DFT results

compound; symmetry; case; functional; remark; result; experiment
hexagonal Mg3SeTe2; P-6m2, #187; -; MACE-MPA-0 (machine-learned potential); without LO-TO splitting; highest phonon wavenumber at q = 0 (without LO–TO splitting) 288 cm-1; -
orthorhombic TiSnO4; Pnc2, #30; uniaxially strained by -1.6% along [010]; HSE03; -; calculated band-gap energy 4.15 eV; -
monoclinic Cd3In2SiO8; Cm, #8; -; WC; doubtful: it includes the strain energy of another functional's geometry; ΔE_f -1.40 eV atom⁻¹; -
monoclinic Cr2AlBi; P21, #4; (001) plane strained biaxially by +3%, remaining dimensions unchanged; DFT (LDA); -; magnetization M 0.50 Bohr magnetons per atom; -
InAlSe3; P63/mmc; on the lattice of YAlSe3; DFT (LDA); -; calculated band-gap energy 0.00 eV; -
monoclinic Sr2HfRuO6; C2/m, #12; -; DFT (PBEsol); -; "length of lattice vector a 9.748 angstrom; b-axis lattice constant 5.626 angstrom; unit-cell parameter c 5.672 angstrom; calculated density 7.215 g/cc; average nearest-neighbor distance ⟨d_NN⟩ 2.097 angstrom; lattice angle β of the conventional cell 125.4 deg"; -
monoclinic Ti2PtNiSi4; Pm, #6; -; DFT (LDA); -; ΔE_f -0.59 eV atom⁻¹; -
FeB-type hafnium monosilicide; Pnma, #62; uniaxially strained by +1% along [100]; MACE-MPA-0 (machine-learned potential); -; volume 17.1 Å^3/atom; unstrained HfSi (Pnma): volume 16.97 Å³/atom (diffraction)
Sc; Fm-3m; -; PET-OMAD-S (machine-learned potential); -; "VRH shear modulus G 24.03 GPa; VRH Young's modulus 61.99 GPa; C11 72.29 GPa; C12 37.69 GPa; C44 29.94 GPa; polycrystalline Poisson's ratio ν (Hill average) 0.290"; "Sc (P63/mmc): Young's modulus 74.4 GPa (CRC handbook value), Poisson's ratio 0.279 (polycrystal, 295 K); Sc (α, close-packed hexagonal, P63/mmc): shear modulus 29.1 GPa (300 K)"
GaAl2Sb3; P3m1; -; DFT (PBEsol); -; "calculated density 4.683 g/cc; average nearest-neighbor distance ⟨d_NN⟩ 2.654 angstrom; length of lattice vector a 4.341 angstrom; unit-cell parameter c 10.62 angstrom; mean bond length between the Sb site and its 4 nearest neighbours 2.658 angstrom"; -
rhombohedral TaV3N4; R-3m, #166; -; WC; doubtful: it includes the strain energy of another functional's geometry; ΔE_f -1.12 eV atom⁻¹; -
tetragonal ordered Cd0.5Zn0.5Te; P-4m2, #115; -; DFT (PBEsol); without LO-TO splitting; highest phonon wavenumber at q = 0 (without LO–TO splitting) 173 cm-1; -
cubic Cs2NaFeF6; Fm-3m, #225; -; SevenNet-l3i5 (machine-learned potential); -; volume 17.4 Å^3/atom; volume 16.68 Å³/atom (diffraction)
Sb2Se2Te; -; sheet, +1.5% uniaxial strain in its plane, at right angles to a shortest lattice vector; DFT (r2SCAN); -; electron effective mass 0.12 m_0; -
tetragonal YHF2; P4/mmm, #123; -; DFT (LDA); -; bulk modulus B 65 GPa; -
trigonal Ru3Ir2Co; P-3m1, #164; uniaxially strained by +0.75% along [0001]; PW91; -; "density of states N(E) averaged over approximately E_F ± 0.2 eV 1.064 states/eV per atom; spin polarization near the Fermi level -9.39 %; maximum site-projected spin moment 1.353 μ_B"; -
orthorhombic TaNiSi2; Pmm2, #25; lattice fixed to that of HfNiSi2; DFT (PBEsol); -; "average nearest-neighbor distance ⟨d_NN⟩ 2.426 angstrom; average distance from the Ta site to the atoms in its nearest-neighbour shell 2.842 angstrom"; -
ZnO; P4/mmm; -2.4% biaxial strain in the (001) plane; rVV10; -; "strain-induced change in total energy 27.41 meV/atom; average in-plane stress (σ_xx + σ_yy)/2 (tensile > 0) -13.65 GPa"; -
hexagonal cadmium sulfide (CdS); P63mc, #186; -; AM05; -; volume 24.7 Å^3/atom; CdS (F-43m): volume 24.81 Å³/atom (diffraction)
monoclinic Cd3In2GeO8; Cm, #8; uniaxially strained by -3% along [100]; DFT (PBE); -; electron effective mass 0.16 m_0; -
monoclinic copper(II) fluoride; -; -; DFT (PBE); not the ground state; volume 12.0 Å^3/atom; volume 11.57 Å³/atom (diffraction)
trigonal YScAlN3; P3m1, #156; -; PET-OMAD-S+D3(BJ) (machine-learned potential); -; "C44 128.9 GPa; polycrystalline Poisson's ratio ν (Hill average) 0.235; polycrystalline longitudinal sound velocity 8.563 km/s; transverse sound velocity v_t of the polycrystalline aggregate 5.041 km/s; θ_D^el 749.2 K"; -
cubic cuprous oxide (Cu2O); Pn-3m, #224; uniaxially strained by +3% along [111]; rigid-ion Morse (force field); -; volume 13.0 Å^3/atom; unstrained Cu2O (Pn-3m): volume 12.97 Å³/atom (diffraction)
SnW2S5Se; -; sheet; DFT (PBE); doubtful; WF 5.33 eV; -